{"formula": "C10H18", "sg": "P2_1/c, no. 14", "case": "under an applied pressure of 2 GPa", "xc": "r²SCAN+D3(BJ)", "atomic volume [Å³ per atom]": 6.4, "expt.": "C10H18 (P21/c) at ambient pressure: volume = 8.67 Å³/atom (150 K, diffraction)"}
{"formula": "FeSn2 (iron distannide)", "sg": "Fddd, no. 70", "case": "FM", "xc": "DFT (PBEsol)", "E_f [eV atom⁻¹]": -0.03}
{"formula": "C4H4As8", "sg": "P2_1/c, no. 14", "case": "under an applied pressure of 4 GPa", "xc": "r2SCAN meta-GGA", "lattice constant a [Å]": 9.905, "length of lattice vector b [Å]": 5.914, "unit-cell parameter c [Å]": 11.70, "density [g/cm³]": 4.384, "nearest-neighbor distance averaged over all atoms [Å]": 1.625, "smallest first-neighbour distance of hydrogen [Å]": 1.086}
{"formula": "Ti2InN", "sg": "R3m, no. 160", "case": "biaxially strained by -3% in the (11-20) plane", "xc": "r2SCAN meta-GGA", "calculated electronic band gap [eV]": 0.00, "expt.": "unstrained Ti2InN (Cr2AlC type, P63/mmc): band gap = 0 eV (a metal, no gap)"}
{"formula": "SiSe2 (silicon diselenide)", "sg": "Ibam, no. 72", "case": "under an applied pressure of 4 GPa", "xc": "r²SCAN+D3(BJ)", "lowest photon energy hν with α ≥ 10 μm⁻¹ [eV]": 3.236, "spectral reflectance at 589 nm [%]": 22.46, "refractive index at 589 nm": 2.802, "k (589 nm)": 0.001, "refractive index at 193 nm": 2.998, "k (193 nm)": 2.210}
{"formula": "antifluorite K2ReCl6", "sg": "Fm-3m", "xc": "HSE06 hybrid DFT", "remark": "not the ground state", "highest spin magnetic moment among all atomic sites [μ_B]": 2.616, "expt.": "ordered moment = 2.7 μB (for Re, neutron diffraction)"}
{"formula": "NaSrRhF6", "sg": "P312, no. 149", "xc": "PET-MAD-S 1.6 (machine-learned potential)", "Hill-averaged shear modulus GH [GPa]": 19.96, "E_VRH [GPa]": 53.64, "C11 [GPa]": 79.94, "C12 [GPa]": 48.36, "C13 [GPa]": 49.08, "C33 [GPa]": 65.81}
{"formula": "ScTaNi4Ga2", "sg": "P-6m2", "xc": "r2SCAN meta-GGA", "mean density of states in a window of roughly ±0.2 eV centred on EF [states/eV per atom]": 0.554}
{"formula": "HfSi5N8", "sg": "F-43m", "xc": "GLLB-SC", "calculated minimum vertical band gap [eV]": 5.883}
{"formula": "Ba2AlNbO6", "sg": "Fm-3m", "case": "-1% biaxial strain in the (111) plane", "xc": "DFT (PBEsol)", "calculated electronic band gap [eV]": 3.06}
{"formula": "Al3Ga3S6TeSe2", "sg": "Cm", "case": "+3% biaxial strain in the (001) plane, other dimensions held", "xc": "r²SCAN+rVV10", "harmonic average of the effective mass of holes over crystal directions [m0]": 0.841}
{"formula": "WPt4", "sg": "I4/m, no. 87", "xc": "HSE06 hybrid DFT", "remark": "doubtful: it includes the strain energy of another functional's geometry", "E_f [eV atom⁻¹]": -0.33}